TiTaRuCo (P4mm) was studied in DFT (PBEsol), where its volume equals 14 Å³ per atom.

As measured, unstrained Sb2Te3 (R-3m) has a volume of 31.97 Å³/atom (302 K, diffraction). Within DFT-LDA, Sb$_{2}$Te$_{3}$ (R-3m) (+1.5% strain applied along the [11-20] axis) is found to have a volume of 32 Å³ per atom.

Ag$_{3}$Bi$_{2}$SbO$_{6}$ (P-3m1) was studied in DFT (PBE), where its volume equals 16 Å³ per atom.

MgCd$_{2}$Zn$_{3}$O$_{6}$ (Cm) (ε$_{biax}$ = +3.6% in the (100) plane) was studied in MACE-MPA-0+D3(BJ) (machine-learned potential), where its volume equals 14 Å³ per atom.

Hf$_{6}$TaNbC$_{8}$ (C2/m) (ε$_{biax}$ = -3% in the (001) plane) was studied in SevenNet-0 (machine-learned potential), where its volume equals 12 Å³ per atom.

TiVO4 (I-4m2) was studied in PET-OMat-S (machine-learned potential), where its volume equals 12 Å³ per atom.

Experimentally, TlSe (I4/mcm) has a volume of 28.02 Å³/atom (diffraction). TlSe (P6$_{3}$/mmc) was studied in DFT (PBE), where its volume equals 34 Å³ per atom.

CaN$_{2}$ (I4/mmm) was studied in PET-OMAD-S (machine-learned potential), where its volume equals 12 Å³ per atom.

Cu$_{3}$CoNi$_{2}$P$_{3}$ (Amm2) was studied in PET-OMat-S (machine-learned potential), where its volume equals 12 Å³ per atom.

CuCo$_{2}$InO$_{4}$ (C2/m) was studied in PET-OMat-S (machine-learned potential), where its volume equals 11 Å³ per atom.

As measured, LaSO (Cmce) has a volume of 19.43 Å³/atom (diffraction). Within r2SCAN meta-GGA, LaSO (Cmce) is found to have a volume of 19 Å³ per atom.

Within r2SCAN meta-GGA, Zr2CSn MAX phase (P63/mmc) (+1.5% biaxial strain in the (0001) plane) is found to have a volume of 18 Å³ per atom.

When Ti (P63/mmc) is measured, the volume is 17.66 Å³/atom (diffraction). α-Ti was studied in revPBE, where its volume equals 18 Å³ per atom.

Within DFT (PBE), In$_{4}$AlP$_{5}$ (R3m) (ε$_{biax}$ = +2.4% in the (10-10) plane) is found to have a volume of 26 Å³ per atom.

HfTiPtSe$_{6}$ (P3m1) was studied in PBE+D3(BJ), where its volume equals 22 Å³ per atom.

Within MACE-MPA-0+D3(BJ) (machine-learned potential), CuTaO3 (R-3c) is found to have a volume of 11 Å³ per atom.

CdZnSe$_{2}$ (R3m) was studied in DFT-LDA, where its volume equals 25 Å³ per atom.

Within r2SCAN meta-GGA, TaNb$_{3}$O$_{8}$ (Pmmm) (ε$_{biax}$ = +1.5% in the (001) plane) is found to have a volume of 12 Å³ per atom.

Within PET-OMAD-S (machine-learned potential), Hf$_{2}$TiC$_{3}$ (P-3m1) (ε$_{biax}$ = +0.75% in the (0001) plane) is found to have a volume of 12 Å³ per atom.

Within DFT (PBEsol), Li$_{2}$PbPAs (P4mm) is found to have a volume of 21 Å³ per atom.

Experiment gives NiAs (P63/mmc) a volume of 14.07 Å³/atom (diffraction). Within PET-OMat-S (machine-learned potential), niccolite (NiAs) is found to have a volume of 14 Å³ per atom.

Hf$_{2}$CN (R-3m) (ε$_{biax}$ = +1% in the (0001) plane) was studied in MACE-MPA-0 (machine-learned potential), where its volume equals 12 Å³ per atom.

IrCu3Al8 (C222) (+3% biaxial strain in the (001) plane) was studied in MACE-MPA-0 (machine-learned potential), where its volume equals 16 Å³ per atom.

Ga$_{4}$Sb$_{3}$P (P-43m) was studied in DFT (PBE), where its volume equals 28 Å³ per atom.